| Crystal | Symmetry | Case | experiment | Method | Remark | Result |
|---|---|---|---|---|---|---|
| NiAuHf2 | Amm2 | - | - | WC | - | electronic density of states near the Fermi level (within about 0.2 eV) 0.975 states/eV per atom; average vF 2.450 10⁵ m/s |
| tetragonal Fe2B | - | - | ordered moment = 1.9 μB (tetragonal CuAl2-type, for Fe) | HISS | - | electronic density of states near the Fermi level (within about 0.2 eV) 0.228 states/eV per atom; spin polarization ratio near the Fermi energy 3.58 %; max. atomic spin moment ms 2.907 μ_B |
| Ta3Sb2 | R-3m | - | - | M06-SX | - | electronic density of states near the Fermi level (within about 0.2 eV) 0.332 states/eV per atom |
| Ta2SiGe3 | C2 | - | - | WC | - | electronic density of states near the Fermi level (within about 0.2 eV) 0.302 states/eV per atom |
| Pt2ZrSSe5 | P3m1 | - | - | GFN1-xTB (tight binding) | doubtful: it relaxed to a cell whose proportions differ from the given one's by over 8% | electronic density of states near the Fermi level (within about 0.2 eV) 0.751 states/eV per atom |
| V2Zr4C3 | P31m | with the lattice vectors of Nb4V2C3 | - | PBEsol | - | electronic density of states near the Fermi level (within about 0.2 eV) 0.712 states/eV per atom |
| Sc4As3S | Cmmm | +1% biaxial strain in the (001) plane | - | LDA | - | electronic density of states near the Fermi level (within about 0.2 eV) 0.238 states/eV per atom; E(ε) − E(0) 2.371 meV/atom; ⟨σ∥⟩ (tension positive) 2.046 GPa |
| SnCd2SiAs4 | I-42m | uniaxial [100] strain of +2.4% | - | r²SCAN | - | electronic density of states near the Fermi level (within about 0.2 eV) 0.051 states/eV per atom; E(ε) − E(0) 2.243 meV/atom; uniaxial stress (+ tensile, − compressive) 1.176 GPa |